## Sc3IrGa5 [P31m], neutral Ir-on-Sc antisite, 27-atom cell
HSE results
DOS within ~0.4 eV of E_F: 0.267 states/eV per atom

## hexagonal Ni6TaZn [No. 187], neutral nickel vacancy (site 1 of 2), 24-atom cell, from the pure elements
vdW-DF-cx results
remark: doubtful: it includes the strain energy of another functional's geometry
energy of formation: 1.72 eV

## trigonal AsN2U2 [No. 164], neutral nitrogen vacancy, 30-atom cell
LDA results
DOS within ~0.4 eV of E_F: 1.994 states/eV per atom
spin polarization near E_F: 45.28 %
total magnetic moment per cell: 14.9 μ_B
maximum local spin moment: 1.107 μ_B

## Si2CN4 [Aea2], Rh substituting for Si, 6.25% Rh
HSE results
remark: doubtful: the cells may differ in a second way, such as a distortion that only some of them made, so their differences needn't come from the stated change
cell length a: 5.496 Å
cell parameter along the b axis: 13.73 Å
lattice constant c: 4.865 Å
mean distance between the dopant and its 4 nearest neighbours: 1.948 Å
volumetric strain based on volume per atom: -1.530 %

## Hf3ZrS7Te [P3m1]
r2SCAN+D3(BJ) results
remark: doubtful
DOS within ~0.4 eV of E_F: 0.162 states/eV per atom

## monoclinic Al4O12Sc3Y [No. 6]
HSE06+BSE results
binding energy of the lowest Q = 0 exciton: 0.804 eV
lowest optically allowed excitonic transition energy: 5.944 eV
RI at 589 nm (incl. excitons): 2.065

## tetragonal MgNbTi2 [No. 123], zirconium incorporated on the titanium sublattice, 1 in 16
PET-MAD-S 1.6 (machine-learned potential) results
remark: doubtful: it relaxed to a cell whose proportions differ from the given one's by over 8%
substitution energy: 0.01 eV

## double perovskite GdO6RuSr2, neutral oxygen self-interstitial, 40-atom cell, from the pure elements
r²SCAN results
remark: not the ground state
energy of formation: 1.11 eV

## tetragonal ordered Mg0.25Zn0.75S [No. 121], antimony incorporated on the sulfur sublattice, 1 in 16
HSE results
remark: doubtful
calculated largest spacing between adjacent energy levels near the Fermi level: 1.471 eV
total magnetic moment per cell: 1 μ_B
maximum local spin moment: 0.459 μ_B
lab value: Mg0.25Zn0.75S (alloy, P63mc): band gap = 3.95 eV (film, 300 K, optical transmission)

## HfAgZn [P-6m2]
PET-MAD-S 1.6 (machine-learned potential) results
formation enthalpy: -0.14 eV per atom

## tetragonal Mg4SrY3 [No. 123], lithium incorporated on the magnesium sublattice, 1 in 16
MS0 results
remark: doubtful: it includes the strain energy of another functional's geometry
substitution energy: 0.41 eV

## monoclinic ordered AgAlSe1.5Te0.5 [No. 5]
GGA-PBEsol results
K_0: 58 GPa

## Mg2TeCl2 [C2/m]
rev-vdW-DF2 results
calculated E_g: 1.28 eV

## NbSn2S6 [P-31m]
rVV10 results
C33: 33.30 GPa
C44: 9.63 GPa
polycrystalline Poisson's ratio ν (Hill average): 0.271

## SrTe [P63/mmc], (10-10) surface, 11.9 Å film
evGW0@PBEsol results
calculated E_g: 3.59 eV
lab value: bulk SrTe (Fm-3m): smallest direct gap = 3.6 eV (optical spectroscopy)

## PS4Sc, lead incorporated on the scandium sublattice in a sheet, 1 in 6
optPBE-vdW results
total magnetic moment per cell: 1 μ_B
maximum local spin moment: 0.130 μ_B

## tetragonal Ba2O4Sc (001) surface [No. 139], 13.2 Å film
GGA-PBEsol results
DOS within ~0.2 eV of E_F: 1.190 states/eV per atom

## orthorhombic KP (100) surface [No. 19], 9.0 Å film
PBEsol+D3(BJ) results
remark: doubtful: it includes the strain energy of another functional's geometry
surface energy: 0.64 J m-2

## cubic GaPd2Sc (110) surface [No. 225], 15.6 Å film
r²SCAN results
surface energy: 1.28 J m-2

## tetragonal O4SnV (110) surface [No. 109], 4.6 Å film
PBEsol+DMFT results
largest lasting magnetic moment of any d shell in the paramagnetic regime: 0.243 μ_B
largest instantaneous d-shell magnetic moment: 1.518 μ_B
effective mass enhancement: 1.287

## BaRuZnP [P4/nmm], (100) surface, 7.9 Å film
r²SCAN results
avg. NN distance r_NN: 2.570 Å
slab thickness d between the centres of the outermost atoms: 6.500 Å
shortest interatomic distance: 2.265 Å

## tetragonal IrPt8 (100) surface [No. 139], 8.3 Å film
r²SCAN results
surface energy: 2.11 J m-2

## Nb2Au12ZnNi [I4/mmm]
PET-OMat-S (machine-learned potential) results
formation enthalpy: 0.05 eV per atom

## trigonal Al3Ga2NiSc3 [No. 157], mercury incorporated on the gallium sublattice, 1 in 6
BLYP results
DOS within ~0.4 eV of E_F: 0.361 states/eV per atom